[DFT-PBE] pyrophanite (MnO₃Ti) (space group R3̄) (remark: in its own antiferromagnetic order): magnetization M = 0.00 μB/atom
[optB88-vdW] sapphire (Al₂O₃): speed of sound for longitudinal waves = 10.7 km s⁻¹, transverse sound velocity = 6.25 km s⁻¹, characteristic Debye temperature Θ = 1002 K; vs observed: longitudinal speed of sound 10.52 km/s (corundum, ceramic), transverse speed of sound 6360 m/s (ceramic, sample density 3.80 g/cm3), Debye temperature 1034 K (corundum)
[HSE06+D3] zircon-type NdO₄V (remark: 4f levels left out): calculated Eg = 4.63 eV; vs observed: optical gap 3.72 eV (zircon, single crystal, 298 K, direct, from Urbach-edge fit, optical absorption)
[r2SCAN+D3] GeMg₂Se₄ (space group Pnma): ΔEf = -1.00 eV atom⁻¹
[revPBE] tetragonal KN3 (space group I4/mcm): ε(0) = 8.0; vs observed: static permittivity 6.9
[rVV10] monoclinic WO2 (space group P21/c): magnetization M = 0.00 μB/atom
[BEEF-vdW, with its ensemble's spread] La₃Ni (space group Pnma): ΔEf = -0.20 eV atom⁻¹; vs observed: formation enthalpy -52.1 kJ/mol
[DFT-PBEsol] NaS₂Yb (space group R3̄m): volume = 21.5 Å3/atom; vs observed: volume 22.07 Å³/atom (diffraction)